Computed values

| Crystal | Symmetry | Case | expt. | Functional | Result |
|---|---|---|---|---|---|
| VS2 (vanadium sulfide) | - | isolated sheet, +3% biaxial strain in its plane | - | PBE+U | net spin moment 0.33 μB per atom |
| Li2AgSn | Fm-3m | - | volume 17.68 Å³/atom (diffraction) | PET-OMat-S (machine-learned potential) | atomic volume 17.4 Å³ per atom |
| orthorhombic ordered Ge0.25Si0.75O2 | Cmmm, orthorhombic | +0.8% biaxial strain in the (001) plane | - | PET-OMAD-S (machine-learned potential) | elastic strain energy 1.444 meV/atom; mean in-plane stress (negative in compression) 3.502 GPa |
| cubic V2Fe12Ni9B6 (vanadium iron nickel boride) | Fm-3m, cubic | - | - | PBE | atomic volume 9.9 Å³ per atom |
| monoclinic Ru-Fe compound RuFe6 | C2/m, monoclinic | +3% uniaxial strain along [010] | - | PET-OMat-S (machine-learned potential) | atomic volume 12.2 Å³ per atom |
| trigonal ordered Mg0.5Zn0.5S0.5Se0.5 | P3m1, trigonal | on the lattice of CdZnSSe | - | LDA | hole effective mass m_h* harmonically averaged over directions 0.372 m_0 |
| hexagonal ordered Ta0.5Nb0.5N | P-6m2, hexagonal | +4.5% uniaxial strain along [11-20] | - | LDA | unit-cell parameter c 5.667 Å; mass density 11.65 g/cm^3; average nearest-neighbor distance 2.191 Å; shortest Nb–neighbor distance in the first coordination shell 2.199 Å; d_max from Nb to its first coordination shell 2.240 Å; avg. transverse strain ε_T -0.996 % |
| hexagonal ordered PdIrGe0.5Si0.5 | P-6m2, hexagonal | - | - | LDA | formation energy -0.22 eV per atom |
| trigonal ordered In0.75Ga0.25Se0.75S0.25 | P3m1, trigonal | - | - | PBEsol+D3 | atomic volume 26.7 Å³ per atom |
| HfSiC2 | P63mc | - | - | PET-OMAD-S (machine-learned potential) | single-crystal elastic constant C44 28.74 GPa; Voigt-Reuss-Hill Poisson ratio ν_VRH 0.347; v_L (polycrystal) 5.722 km s⁻¹; shear sound speed (polycrystalline) 2.769 km s⁻¹; elastic-constant Debye temperature T_D 393.5 K |
| GeSi3C | Cm | +2% biaxial strain in the (001) plane | - | GFN1-xTB (tight binding) | DOS within ~0.2 eV of E_F 0.049 states/eV per atom |
| Ge9Si7 | Pm | - | - | HSE06@PBE | theoretical E_g 0.77 eV |